Calculated properties

r2SCAN meta-GGA run on Mg4Hg3Se3Te4 (R3m, No. 160), in the Cd4Hg3Se3Te4 lattice finished: theoretical smallest direct gap = 0.495 eV
HSE06 hybrid DFT run on Mg2RhAl3 (R-3m, No. 166) (remark: without LO-TO splitting) finished: highest zone-center phonon = 467 cm-1
DFT (PBEsol) run on Ta3Ti3Ir2 (R32, No. 155) finished: theoretical band gap = 0.00 eV
OFR2 run on LaZnGe (P63/mmc, No. 194) finished: volume = 22.5 Å³/atom
MACE-MPA-0 (machine-learned potential) run on Mg2ScPt9 (R-3m) (remark: without LO-TO splitting) finished: highest zone-center phonon = 248 cm-1
PET-OMat-S (machine-learned potential) run on Hf3Zr3GeSi2 (P-62m, No. 189) finished: elastic constant C44 = 75.96 GPa, Poisson's ratio (Hill average) = 0.302, longitudinal speed of sound in a polycrystal = 4.850 km/s, transverse speed of sound in a polycrystal = 2.584 km/s, elastic Debye temperature = 318.9 K
DFT (PBEsol) run on LiTiSe2 (P-3m1), at 4 GPa finished: bulk modulus = 78 GPa
r2SCAN meta-GGA run on RuFeP2 (P21/m), +0.5% biaxial strain in the (001) plane finished: magnetic moment = 0.11 μB/atom
DFT (PBEsol) run on NiAu3In (I4mm), +1% biaxial strain in the (100) plane finished: theoretical band gap = 0.00 eV
MACE-MPA-0 (machine-learned potential) run on TiTaNiSi3 (Amm2, No. 38) finished: bulk modulus = 168 GPa
PET-OMat-S (machine-learned potential) run on Ag2CuSn (P4/mmm, No. 123) finished: formation energy = 0.06 eV/atom
OFR2 run on RuPt3 (Pm-3m, No. 221) finished: density of states within about 0.2 eV of the Fermi level = 1.492 states/eV per atom, mean Fermi velocity = 3.376 10⁵ m/s
DFT-LDA run on C14Cl8S2 (P21/c, No. 14) finished: volume = 15.9 Å³/atom
r2SCAN meta-GGA run on NbNi2Al8 (Immm) finished: volume = 14.8 Å³/atom
r2SCAN meta-GGA run on Au2CuSn4 (C2/m), at 1 GPa finished: longest distance from Sn to its first shell of neighbours = 3.359 Å, change in volume = -1.303 %
r2SCAN meta-GGA run on Ti3MoIr4 (R-3m, No. 166) finished: density = 13.89 g/cm³, mean distance to the nearest neighbour = 2.568 Å, lattice constant a = 4.341 Å, lattice constant c = 22.16 Å, mean distance from the Ir site to its first shell of neighbours = 2.793 Å
DFT-LDA run on Na2SnMoN4 (I-4, No. 82) (remark: doubtful) finished: hole mass (harmonic mean over directions) = 2.060 m_e
r2SCAN meta-GGA run on CdZnGeO4 (P2/m, No. 10) finished: onset of strong absorption (10 per μm) = 3.499 eV, reflectance at 589 nm = 14.07 %, refractive index at 589 nm = 2.201, extinction coefficient at 589 nm = 0.020, refractive index at 193 nm = 2.234, extinction coefficient at 193 nm = 0.553
DFT-LDA run on MgPd2Ag (Fm-3m, No. 225) finished: density of states within about 0.2 eV of the Fermi level = 0.207 states/eV per atom
DFT (PBEsol) run on rock-salt CdS (Fm-3m), +1.2% biaxial strain in the (111) plane finished: energy relative to the unstrained cell = 2.335 meV/atom, mean in-plane stress, positive in tension = 1.565 GPa
PET-MAD-S 1.6+D3(BJ) (machine-learned potential) run on C6H18SSi2 (C2/c, No. 15), 8 GPa finished: volume = 7.0 Å³/atom [experiment: C6H18SSi2 (C2/c) at ambient pressure: volume = 10.43 Å³/atom (100 K, diffraction)]
HSE06 hybrid DFT run on ScIn4 (P21/m) finished: theoretical band gap = 0.00 eV
DFT-LDA run on CoPdB2 (Pmc21) finished: formation energy = -0.21 eV/atom
r2SCAN meta-GGA run on Ag2Sb2SeS5 (Cm), at 3 GPa finished: volume = 23.2 Å³/atom